Within r2SCAN+D4, the (0001) surface of 9R Li (R-3m) (7.4 Å film) is found to have a calculated band gap Eg of 0.00 eV. Measurements on bulk Li (R-3m) find a band gap of 0 eV (a metal, no gap). tetragonal Hf3In4 (P4/mbm) was studied in r2SCAN meta-GGA, where its calculated band gap Eg equals 0.00 eV.